α-Li3N: theory against experiment

C44
- calculated, r²SCAN: 18.2 GPa
- calculated, PET-OMAD-S+D3(BJ) (machine-learned potential): 19.47 GPa
- calculated, GGA-PBE: 17.71 GPa
- lab: 17 GPa (acoustic slopes of measured phonon dispersion curves)

Lattice constant c
- calculated, BEEF-vdW: 3.882 Å
- calculated, LDA: 3.786 Å
- calculated, vdW-DF3-opt2: 3.85 Å
- calculated, GGA-PBEsol: 3.849 Å
- calculated, MS2: 3.829 Å
- calculated, GGA-PBE: 3.865 Å
- calculated, optB86b-vdW: 3.862 Å
- calculated, SCAN: 3.849 Å
- calculated, BLYP: 3.871 Å
- calculated, PBE+D3: 3.776 Å
- calculated, PBE0: 3.84 Å
- calculated, r2SCAN+rVV10: 3.849 Å
- calculated, rVV10: 3.859 Å
- calculated, HSE: 3.844 Å
- lab: 3.875 Å (α)
- lab: 3.882 Å (hexagonal)
- lab: 3.881 Å (diffraction)
- lab: 3.87 Å (hexagonal alpha-Li3N, X-ray diffraction)